DFT results

GeTiO3 (space group P4mm); rev-vdW-DF2; volume: 12.6 Å³/atom
HfCrN2 (space group P-6m2), in the unit cell of HfTiN2; PBE; density of states within about 0.2 eV of the Fermi level: 0.494 states/eV per atom; spin polarisation near the Fermi level: 31.13 %; largest spin moment on one atom: 1.865 μB
Sn6O (space group P-31m); PBEsol (remark: without LO-TO splitting); top optical phonon: 126 cm-1
Hf2ZrTiO8 (space group R3m); PET-OMAD-S (machine-learned potential); volume: 10.3 Å³/atom
WMoS4 (space group Cm), biaxially strained by -2.4% in the (100) plane; PBE; hole mass (harmonic mean over directions): 0.829 m_e
Ti3C2Ge (space group P6_3/mmc); MACE-MPA-0 (machine-learned potential); volume: 12.3 Å³/atom
MoCoAl2 (space group P4/mmm); PBEsol; density: 6.593 g/cm³; mean distance to the nearest neighbour: 2.512 Å; lattice constant a: 2.747 Å; lattice constant c: 6.972 Å; mean distance from the Mo site to its 8 nearest neighbours: 2.775 Å
CrMn2GaN (space group Pmm2); SevenNet-l3i5 (machine-learned potential); energy of formation: -0.37 eV/atom
InAlAsP (space group Pmm2); MACE-MPA-0 (machine-learned potential); lowest optical phonon at the zone centre (negative if imaginary): 84.90 cm⁻¹
HfTa3O8 (space group P4/mmm); r2SCAN; calculated band gap: 0.00 eV
TiWO5 (space group Amm2), biaxially strained by +1.2% in the (010) plane; PET-OMAD-S (machine-learned potential); volume: 13.1 Å³/atom
TaW2N3 (space group P-6m2), biaxially strained by +2% in the (0001) plane; PBEsol; density of states within about 0.2 eV of the Fermi level: 0.430 states/eV per atom
HfGeTiSiO8 (space group I-4m2), at p = 10 GPa; PBE0; calculated smallest direct gap: 3.967 eV
KPb2Cl5 (space group I4/mcm), at p = 3 GPa; PBEsol; lattice constant a: 7.779 Å; lattice constant c: 12.65 Å; density: 5.472 g/cm³; mean distance to the nearest neighbour: 2.832 Å; mean distance from the K site to its 10 nearest neighbours: 3.217 Å; vs experiment: KPb2Cl5 (monoclinic, P21/c) at ambient pressure: density 4.63 g/cm³
ZrGe3O8 (space group P2/c), P2/c ordering, 25% unlike pairs; PBE (remark: doubtful: it includes the strain energy of another functional's geometry); energy of formation: -1.98 eV/atom
PtRu2GaAl2 (space group Cmmm), at 7.5 GPa; PBE; longest distance from Ga to its first shell of neighbours: 2.599 Å; change in volume: -3.383 %
Pd3As (space group I-4), biaxially strained by +2% in the (001) plane; r2SCAN; lattice constant a: 10.28 Å; lattice constant c: 4.712 Å; density: 10.53 g/cm³; mean distance to the nearest neighbour: 2.500 Å; shortest distance from As to its first shell of neighbours: 2.488 Å; longest distance from As to its first shell of neighbours: 2.766 Å; vs experiment: unstrained Pd3As (I-4): a = 9.974, c = 4.822 Å (X-ray diffraction); unstrained Pd3As (tetragonal, I-4): density 10.88 g/cm³ (synthetic)
VW2Ge3Si3 (space group Cm); PET-MAD-S 1.6 (machine-learned potential); volume: 13.9 Å³/atom
Al4As3Sb (space group Cm), biaxially strained by +0.5% in the (010) plane; GFN1-xTB (tight binding); energy relative to the unstrained cell: 0.444 meV/atom; mean in-plane stress, positive in tension: 0.593 GPa
L10 NiPd (space group P4/mmm), +3.6% shear strain between [100] and [001]; r2SCAN; density of states within about 0.2 eV of the Fermi level: 1.392 states/eV per atom; mean Fermi velocity: 3.048 10⁵ m/s; spin polarisation near the Fermi level: -81.63 %; largest spin moment on one atom: 0.935 μB
Hg2SeS (space group P-4m2); PBEsol+D3(BJ); bulk modulus: 61 GPa
Sr2HfTiO6 (space group P4/mmm); RPBE (remark: doubtful); mean electron mass: 0.67 m_e
BaHgTe2 (space group R-3m), in the unit cell of PbHgTe2; PBEsol; mean distance to the nearest neighbour: 3.037 Å; mean distance from the Ba site to its 6 nearest neighbours: 3.267 Å
CuSe (space group Fm-3m); MACE-MPA-0 (machine-learned potential); energy relative to the P63/mmc structure: 70.71 meV/atom
Sn4PtTe10 (space group P-3m1), at 8 GPa; rev-vdW-DF2; volume: 26.5 Å³/atom
GeOSe (space group P213), on the lattice of ZrOSe; PBEsol (remark: doubtful); density of states within about 0.4 eV of the Fermi level: 0.188 states/eV per atom
Hf2TiNbO8 (space group Cm); r2SCAN+rVV10; net moment: 0.05 μB/atom
HfZr2Al2N5 (space group R-3m); rSCAN; density of states within about 0.2 eV of the Fermi level: 0.224 states/eV per atom
HfTa2NbC4 (space group R3m); r2SCAN+rVV10; density of states within about 0.2 eV of the Fermi level: 0.280 states/eV per atom
Si-II; r2SCAN; density: 3.056 g/cm³; mean distance to the nearest neighbour: 2.479 Å; lattice constant a: 4.774 Å; lattice constant c: 2.678 Å; mean distance from the Si site to its 6 nearest neighbours: 2.545 Å; vs experiment: Si (phase not stated): density 2.33 g/cm³ (p+ diffused layer)
InGaPAs (space group P-4m2), (001) in-plane biaxial strain of +1.5%, no out-of-plane cell relaxation; LDA; lowest optical phonon at the zone centre (negative if imaginary): 51.10 cm⁻¹
InGeSbTe4 (space group I-4m2); LDA; volume: 29.5 Å³/atom